Calculations on the MgRh2Al(110) surface in P4/mmm, tetragonal (10.6 Å film) with SCAN+rVV10 yield a calculated bandgap of 0.0 eV.

With HISS, we obtain for the TiAg2(10-11) surface in P6/mmm, hexagonal (8.9 Å film) a calculated bandgap of 0.0 eV.

Calculations on the MgZn2O3(10-10) surface in P-3m1, trigonal (10.4 Å film) with AM05 (remark: doubtful: the gap is so narrow that the bands may be crossed or inverted) yield a calculated bandgap of 0.1 eV. In the lab, MgZn2O3 (alloy, P63mc) shows a band gap of 3.99 eV (film, optical transmission).

Calculations on the (100) surface of WCo2Pt in I-4m2 (3.7 Å film) with HSE06 yield a calculated bandgap of 0.0 eV.

Calculations on the (11-20) surface of Ti2PdN in P63/mmc (5.9 Å film) with HSE06 yield a calculated bandgap of 0.0 eV.

Calculations on BaRhZn2 in R3m, rhombohedral with HSE06 yield a calculated bandgap of 0.0 eV.

With r²SCAN+SOC, we obtain for the Sr2P(110) surface in Fd-3m, cubic (11.0 Å film) a calculated bandgap of 0.0 eV.

Calculations on SrCa2In4O9 in R32 with PBEsol yield a calculated bandgap of 1.7 eV.

With HSE12, we obtain for the ordered Sn0.5Ge0.5O2(001) surface in C2/m, monoclinic (22.3 Å film) a calculated bandgap of 4.6 eV.

Calculations on ZrRu2SiGe in I4mm, tetragonal with HISS yield a calculated bandgap of 0.0 eV.

Calculations on ordered Hg0.6Zn0.4Te in Imm2, orthorhombic with HSE12 yield a calculated bandgap of 0.9 eV.

With HISS, we obtain for the (110) surface of SrMg4 in I4/m (10.2 Å film) a calculated bandgap of 0.0 eV.

Calculations on HfSb in P213, cubic with HISS yield a calculated bandgap of 0.0 eV.

Calculations on Mg2Y6C in C2/m, monoclinic with OFR2 yield a calculated bandgap of 0.0 eV.

Calculations on MgLaAg in P-62m with HSE06 yield a calculated bandgap of 0.0 eV.

Calculations on AlSc2GaN4 in P2/m, monoclinic with PBEsol yield a calculated bandgap of 1.0 eV.

Calculations on Mg2CdZn2S5 in I-4m2, tetragonal with HSE06 yield a calculated bandgap of 3.4 eV.

With HSE06, we obtain for the (11-20) surface plane of potassium azide (KN3) in R-3m, rhombohedral (10.3 Å film) a calculated bandgap of 4.7 eV.

With LDA, we obtain for rock-salt cadmium(II) sulfide a calculated bandgap of 0.0 eV. Experiment gives CdS (phase not stated) a band gap of 2.4 eV (bulk macrocrystals).

With r²SCAN+rVV10, we obtain for a 2D sheet of Mn2NiO8 in P-3, trigonal (3 layers) a calculated bandgap of 1.0 eV.

With PBEsol, we obtain for Mg2Hg3Te4Se in I-4m2, tetragonal a calculated bandgap of 0.0 eV.

Calculations on MgPt3 in Pm-3m with SCAN+rVV10 yield a calculated bandgap of 0.0 eV.

With HSE06, we obtain for ScCuSSe in C2/m a calculated bandgap of 1.8 eV.

Calculations on a sheet of TaPtSe5 in Cmcm (2 layers) with N12-SX yield a calculated bandgap of 0.0 eV.